DFT results

YZnSn [P63/mmc], -0.5% equibiaxial strain in (0001) by PBEsol (remark: doubtful) => energy relative to the unstrained cell 0.361 meV/atom
A15 V3Ge [Pm-3n], +3% uniaxial strain along [110] by TM => density of states within about 0.2 eV of the Fermi level 1.393 states/eV per atom
C4F6 [R-3m] by PBEsol+D3(BJ) (remark: doubtful) => electron effective mass 8.12 m_e
C14H10N2 [P21/c], at 0.5 GPa by r2SCAN+D3(BJ) => lowest optical phonon at the zone centre (negative if imaginary) 58.49 cm⁻¹
BaBi2 [Cmcm] by r²SCAN => volume 37.8 Å³/atom
CdHg2ZnS4 [C2] by PBEsol => calculated band gap 0.37 eV
Sc5HfCu4 [P4/mmm] by PBEsol (remark: without LO-TO splitting) => highest zone-center phonon 238 cm-1
Zr3Ir2RhAl3 [P-62m] by HSE06 => calculated band gap 0.00 eV
CaCuF6 [C2/m] by r²SCAN => magnetic moment 0.12 μB/atom
In4Ga3AlAs8 [P-4m2] by r²SCAN => onset of strong absorption (10 per μm) 1.913 eV, extinction coefficient at 193 nm 2.556
TaCoNi2 [P4/mmm] by HSE06 => volume 11.8 Å³/atom
Ir7Pt [Fmm2], uniaxial strain ε = -3% along [001] by PBEsol => volume 14.1 Å³/atom
Zn2LaBiO6 [R-3] by HSE06 => calculated band gap 3.46 eV
HfZr2Ga4 [Immm] by HSE06 => density of states within about 0.2 eV of the Fermi level 0.339 states/eV per atom
IrAl8 [I4/mmm], -2.25% biaxial strain in the (110) plane by HISS => volume 14.8 Å³/atom
C31H19N3 [Cc], -0.5% equibiaxial strain in (001) by rVV10 => volume 9.9 Å³/atom [lab value: unstrained C31H19N3 (Cc): volume 10.31 Å³/atom (102 K, diffraction)]